First-principles data

Within r²SCAN+U, orthorhombic YFeO3 [Pnma] (at 300 K) is found to have a lattice thermal conductivity within one 100 nm grain (a) of 3.8 W/(m K), a lattice thermal conductivity within one 100 nm grain (b) of 4.0 W/(m K) and a lattice thermal conductivity within one 100 nm grain (c) of 4.0 W/(m K).
Within r²SCAN+U, the magnesium cobalt vanadium oxide Mg14CoVO16 [Pmmm] (at 600 K) is found to have a lattice thermal conductivity (a) of 16 W/(m K), a lattice thermal conductivity (b) of 15 W/(m K) and a lattice thermal conductivity (c) of 15 W/(m K).
Electrons in YCu2InO4 [P-3m1] was studied in r²SCAN with spin–orbit coupling (remark: The undoped crystal's own electrons and holes change the coefficient by 10 μV/K or more up to 10¹⁸ per cm³ at 900 K, and the second set's often at heavier doping and lower temperature too. Those values hang on the gap, and on giving electrons and holes the same relaxation time. r2SCAN usually makes a gap too narrow. HSE06 gives these bands a gap of 1.89 eV), where its Seebeck coefficient at 900 K (doping 1e+18 per cm³) equals -380 μV/K, its Seebeck coefficient at 900 K (doping 1e+19 per cm³) equals -361 μV/K and its Seebeck coefficient at 900 K (doping 1e+20 per cm³) equals -177 μV/K.
Within DFT (r2SCAN), the indium gallium fluoride InGa2F9 [P321] is found to have a highest polar longitudinal frequency of 655 cm-1.
Al1 H1 Si1 Sr1 [P3m1] was studied in DFT (r2SCAN) (remark: signs depend on the cell's orientation), where its Pockels coefficient (r33) equals -9.07 pm/V, its Pockels coefficient (r51) equals -0.61 pm/V, its Pockels coefficient (r22) equals 0.19 pm/V and its Pockels coefficient (r13) equals -0.11 pm/V.
Within DFT (r2SCAN), the lithium tantalum niobium oxide Li4Ta3NbO12 [R3] is found to have a highest polar longitudinal frequency of 911 cm-1.
Within DFT (r2SCAN), the Al 2p core level of eta2-CuAl [C2/m] (reference: aluminium, in space group 225) is found to have a binding energy from the Fermi level of 72.79 eV, a binding energy shift of 0.09 eV, an initial state part of the shift of -0.10 eV and a screening part of the shift of 0.19 eV.
K1 O8 Sb1 V2 [Pnma] was studied in DFT (r2SCAN), where its mean phonon frequency (K) equals 99 cm-1, its mean phonon frequency (V) equals 421 cm-1, its mean phonon frequency (Sb) equals 234 cm-1 and its mean phonon frequency (O) equals 439 cm-1.
the holmium phosphide HoP5 [P2_1/m] was studied in DFT (r2SCAN), where its strongest infrared line equals 479 cm-1, its strongest infrared line's intensity equals 182 km/mol, its total infrared intensity equals 651 km/mol and its highest polar longitudinal frequency equals 485 cm-1.
the mercury cadmium sulfide Hg4CdS5 [P3m1] was studied in r²SCAN with spin–orbit coupling (remark: The undoped crystal's own electrons and holes change the coefficient by 10 μV/K or more up to 10¹⁹ per cm³ at 300 K, up to 10²⁰ at 600 K and up to 10²⁰ at 900 K, and the second set's often at heavier doping and lower temperature too. Those values, of which some even have their sign reversed, hang on the gap, and on giving electrons and holes the same relaxation time. r2SCAN usually makes a gap too narrow. HSE06 gives these bands a gap of 0.64 eV), where its undoped conductivity over relaxation time (a, 300 K) equals 0.26 ×10¹⁸ per Ω m s, its undoped conductivity over relaxation time (a, 600 K) equals 1.0 ×10¹⁸ per Ω m s and its undoped conductivity over relaxation time (a, 900 K) equals 2.1 ×10¹⁸ per Ω m s.
Mg3Se2S [Immm] was studied in DFT (r2SCAN), where its rms displacement along one axis at 298 K (Mg) equals 0.103 Å, its rms displacement along one axis at 298 K (Se) equals 0.084 Å and its rms displacement along one axis at 298 K (S) equals 0.087 Å.
YMn3Al4O12 [Im-3] was studied in r²SCAN+U, where its mean phonon frequency (Y) equals 158 cm-1, its mean phonon frequency (Mn) equals 271 cm-1, its mean phonon frequency (Al) equals 429 cm-1 and its mean phonon frequency (O) equals 495 cm-1.
Within HSE06 with spin–orbit coupling, holes in CdZnTeSe [I212121] is found to have a Seebeck coefficient at 600 K (doping 1e+18 per cm³) of 557 μV/K, a Seebeck coefficient at 600 K (doping 1e+19 per cm³) of 363 μV/K, a Seebeck coefficient at 600 K (doping 1e+20 per cm³) of 190 μV/K and a Seebeck coefficient at 600 K (doping 1e+21 per cm³) of 72 μV/K.
Within DFT (r2SCAN), TbTaO4 [C2/c] is found to have an electronic permittivity of 4.31, an ionic permittivity of 14.4, a refractive index of 2.08, a birefringence of 0.116, a reflectance below the gap of 0.122 and an electronic polarisability of 9.29 Å³ per formula unit.
Within r²SCAN and HSE06, the gadolinium yttrium oxide Gd5Y11O24 [P1] is found to have a largest longitudinal e of 0.04 C/m², a largest longitudinal d of 0.2 pC/N, a largest shear d of 0.2 pC/N, a size of hydrostatic d of 0.2 pC/N, a largest longitudinal g of 1.5 mV m/N and a largest thickness coupling k2 of 0.0 %.
Within DFT (r2SCAN), Ge1 N2 Sr2 [P4_2/mbc] is found to have a vibrational free energy (50 K) of 46 meV/atom, a vibrational free energy (100 K) of 44 meV/atom, a vibrational free energy (200 K) of 29 meV/atom, a vibrational free energy (298 K) of 5 meV/atom, a vibrational free energy (600 K) of -108 meV/atom and a vibrational free energy (1000 K) of -316 meV/atom.
BaSeF [C2/m] was studied in r²SCAN+rVV10, where its rms displacement along one axis at 0 K (Ba) equals 0.039 Å, its rms displacement along one axis at 0 K (Se) equals 0.048 Å and its rms displacement along one axis at 0 K (F) equals 0.067 Å.
the mercury cadmium sulfide Hg3CdS4 [I-42m] was studied in r²SCAN with spin–orbit coupling (remark: The undoped crystal's own electrons and holes change the coefficient by 10 μV/K or more up to 10¹⁸ per cm³ at 300 K, up to 10¹⁹ at 600 K and up to 10²⁰ at 900 K, and the second set's often at heavier doping and lower temperature too. Those values, of which some even have their sign reversed, hang on the gap, and on giving electrons and holes the same relaxation time. r2SCAN usually makes a gap too narrow. HSE06 gives these bands a gap of 0.82 eV), where its undoped Seebeck coefficient (300 K) equals -262 μV/K, its undoped Seebeck coefficient (600 K) equals -130 μV/K and its undoped Seebeck coefficient (900 K) equals -90 μV/K.
Within DFT (r2SCAN), alpha-Sr3(PO4)2 is found to have a highest mode slope of 4.4 cm-1/GPa, a highest mode Gruneisen parameter of 0.39, a least Gruneisen parameter of modes from 50 cm-1 of 0.26 and a bulk modulus of 96 GPa. Measurements on it find a bulk modulus of 89.5 GPa (powder, room-temperature synchrotron XRD in multianvil press to 20 GPa).
Within DFT (r2SCAN), Zr2Ni2AlBi [I-42d] (remark: signs depend on the cell's orientation) is found to have a piezoelectric strain coefficient (d14) of -0.9 pC/N and a piezoelectric strain coefficient (d36) of -0.2 pC/N.
Within hybrid DFT (HSE06), electrons in terbium hydride TbH3 [P-3c1] is found to have a Seebeck coefficient at 900 K (doping 1e+18 per cm³) of 1 μV/K, a Seebeck coefficient at 900 K (doping 1e+19 per cm³) of -177 μV/K and a Seebeck coefficient at 900 K (doping 1e+20 per cm³) of -145 μV/K.
Within DFT (r2SCAN), Cl1 O3 Se1 Sm1 [Pnma] (at 300 K) is found to have a cubic forces at classical thermal displacements percent of harmonic of 16, a four phonon percent of heat carrying phonons scattering of 26 and a tunnelling percent of conductivity of 16.
Within DFT (r2SCAN), the palladium gallium chromium oxide PdGaCrO6 [P4_2nm] (remark: may be too low, without LO-TO splitting) is found to have a highest phonon frequency of 753 cm-1.
delafossite CuCoO2 [R-3m] (at 300 K) was studied in r²SCAN+U, where its median free path (heat carriers) equals 150 nm, its median speed (heat carriers) equals 4.2 km/s and its median lifetime (heat carriers) equals 30 ps.
Within r²SCAN with spin–orbit coupling, BiInSe2 [R3m] (remark: The undoped crystal's own electrons and holes change the coefficient by 10 μV/K or more up to 10¹⁸ per cm³ at 300 K, up to 10¹⁹ at 600 K and up to 10²⁰ at 900 K, and the second set's often at heavier doping and lower temperature too. Those values hang on the gap, and on giving electrons and holes the same relaxation time. r2SCAN usually makes a gap too narrow. HSE06 gives these bands a gap of 0.20 eV) is found to have a undoped Seebeck coefficient with scattering by density of states (300 K) of -16 μV/K, a undoped Seebeck coefficient with scattering by density of states (600 K) of -50 μV/K and a undoped Seebeck coefficient with scattering by density of states (900 K) of -40 μV/K.
Ca1 Ge2 O6 Zn1 [C2/c] (at 600 K) was studied in DFT (r2SCAN), where its lattice thermal conductivity within one 100 nm grain (a) equals 2.2 W/(m K), its lattice thermal conductivity within one 100 nm grain (b) equals 2.2 W/(m K) and its lattice thermal conductivity within one 100 nm grain (c) equals 3.2 W/(m K).
Within HSE06 with spin–orbit coupling, holes in KBO2 [R-3c] is found to have a Seebeck coefficient at 600 K (doping 1e+18 per cm³) of 746 μV/K, a Seebeck coefficient at 600 K (doping 1e+19 per cm³) of 548 μV/K, a Seebeck coefficient at 600 K (doping 1e+20 per cm³) of 351 μV/K and a Seebeck coefficient at 600 K (doping 1e+21 per cm³) of 160 μV/K.
the zinc gallium chromium oxide ZnGaCrO4 [Imma] was studied in r²SCAN+U (remark: without LO-TO splitting), where its highest zone-center phonon equals 695 cm⁻¹.
Within r²SCAN with spin–orbit coupling, electrons in calcium hafnium oxide CaHfO3 [R-3] is found to have a Seebeck coefficient at 900 K (doping 1e+18 per cm³) of -826 μV/K, a Seebeck coefficient at 900 K (doping 1e+19 per cm³) of -628 μV/K, a Seebeck coefficient at 900 K (doping 1e+20 per cm³) of -432 μV/K and a Seebeck coefficient at 900 K (doping 1e+21 per cm³) of -248 μV/K.
B2 Ga1 O6 Sc1 [R-3] (at 600 K) was studied in DFT (r2SCAN), where its lattice thermal conductivity within one 100 nm grain (a) equals 6.0 W/(m K), its lattice thermal conductivity within one 100 nm grain (b) equals 6.0 W/(m K) and its lattice thermal conductivity within one 100 nm grain (c) equals 4.4 W/(m K).
Ba4 S1 Se3 [R-3m] (at 600 K) was studied in r²SCAN+rVV10, where its lattice thermal conductivity within one 100 nm grain (a) equals 2.1 W/(m K), its lattice thermal conductivity within one 100 nm grain (b) equals 2.1 W/(m K) and its lattice thermal conductivity within one 100 nm grain (c) equals 1.9 W/(m K).
Ba1 N1 O2 Ta1 [P4/mmm] was studied in r²SCAN with spin–orbit coupling (remark: The undoped crystal's own electrons and holes change the coefficient by 10 μV/K or more up to 10¹⁹ per cm³ at 900 K, and the second set's often at heavier doping and lower temperature too. Those values hang on the gap, and on giving electrons and holes the same relaxation time. r2SCAN usually makes a gap too narrow. HSE06 gives these bands a gap of 1.43 eV), where its undoped Seebeck coefficient (a, 300 K) equals -680 μV/K, its undoped Seebeck coefficient (a, 600 K) equals -469 μV/K, its undoped Seebeck coefficient (a, 900 K) equals -361 μV/K, its undoped Seebeck coefficient (c, 300 K) equals 891 μV/K, its undoped Seebeck coefficient (c, 600 K) equals 566 μV/K and its undoped Seebeck coefficient (c, 900 K) equals 388 μV/K.